{"formula": "Na2MnGe2Se6", "sg": "No. 140", "case": "cell and ions relaxed in r2SCAN+rVV10", "xc": "GLLB-SC", "computed Eg^dir [eV]": 2.75}
{"formula": "LaB6", "sg": "No. 221", "xc": "BEEF-vdW", "mean atomic volume [Å3/atom]": 10.3, "measured": "volume 10.26 Å³/atom (diffraction)"}